When Cd₂SnMgO₄ [Pmm2] (ε_biax = +1.6% in the (001) plane) is calculated with PET-MAD-S 1.6 (machine-learned potential), the strain energy is 2.756 meV per atom and the mean biaxial stress (tension positive) is 1.664 GPa.

We ran DFT-PBEsol on CrNiAs [P6̄2m] (ε_biax = -1.2% in the (0001) plane) and found that its net magnetic moment μ is 0.92 Bohr magnetons per atom. Experiment gives unstrained CrNiAs (P-62m) a saturation moment per atom of 0.3713 μB (powder, 4.2 K, SQUID magnetometry).

When ordered LuSc₀.₅In₀.₅N₂ [I4̄m2] is calculated with DFT (r2SCAN), the volume is 12.8 A^3/atom.

We ran DFT-PBEsol on GeO2 [C2/c] (+1% biaxial strain in the (001) plane) and found that its theoretical E_g^dir is 3.575 eV. In the lab, unstrained GeO2 (rutile, P42/mnm) shows a band gap of 4.68 eV.

We ran DFT (LDA) on Sr₃ZrTi₂O₉ [P3̄m1] (-3% strain applied along the [0001] axis) and found that its directionally averaged hole effective mass (harmonic mean) is 1.159 m_e, its strain energy is 8.927 meV per atom and its uniaxial stress (tension positive) is -7.675 GPa.

When ordered W₀.₅Mo₀.₅S₂ [P6̄m2] (-2% strain applied along the [11̄00] axis) is calculated with PBE+D3(BJ), the strain energy is 5.411 meV per atom and the uniaxial stress (tension positive) is -4.883 GPa.

When P2Se5 [Fdd2] is calculated with DFT-PBEsol, the average electron effective mass is 0.51 m_e.

When ordered In₀.₅GaAl₀.₅O₃ [R3] (ε_biax = +2.4% in the (0001) plane) is calculated with GW (G₀W₀@PBE), the theoretical band-gap energy is 3.89 eV.

When ordered GeS₀.₅Se₀.₅ [P2₁/m] is calculated with GW (G₀W₀@PBE), the theoretical E_g^dir is 1.418 eV. In the lab, GeS0.5Se0.5 (alloy, Pnma) shows a smallest direct gap of 1.38 eV (polarised absorption and photoreflectance).

When In₂B₂PAs₃ [Pmm2] is calculated with DFT-PBEsol (remark: doubtful), the N(E) within ~0.2 eV of E_F is 0.059 states/eV per atom.

We ran PET-OMAD-S (machine-learned potential) on ideal β-cristobalite silica (-1.2% strain applied along the [001] axis) and found that its strain energy is 0.596 meV per atom and its uniaxial stress (tension positive) is -0.908 GPa.

When NaCuSc₂Te₄ [P4/mmm] is calculated with AM05, the N(E) within ~0.2 eV of E_F is 0.273 states/eV per atom.